Benchmark for antiperovskite Ca3BiN

Volume. Experiment gives 23.36 Å³/atom (diffraction). Calculations give 23.3 Å³/atom with r2SCANh, 22.73 Å³/atom with PET-OMAD-S (machine-learned potential), 23.31 Å³/atom with AFQMC on the volume (with the RPA's size correction and r2SCAN's curve), 23.51 Å³/atom with PBE+D4, 22.81 Å³/atom with DFT (PBEsol), 23.97 Å³/atom with LAK, 21.97 Å³/atom with DFT-LDA, 23.05 Å³/atom with r2SCAN+rVV10, 22.93 Å³/atom with PBE+D3, 23.58 Å³/atom with revTPSS, 23.32 Å³/atom with r2SCAN meta-GGA, 22.94 Å³/atom with vdW-DF-cx, 23.77 Å³/atom with DFT (PBE) and 23.35 Å³/atom with HSE06 hybrid DFT.

Lattice constant a. In the lab it is 4.888 Å (diffraction). Calculations give 4.916 Å with DFT (PBE), 4.895 Å with r2SCAN meta-GGA and 4.849 Å with DFT (PBEsol).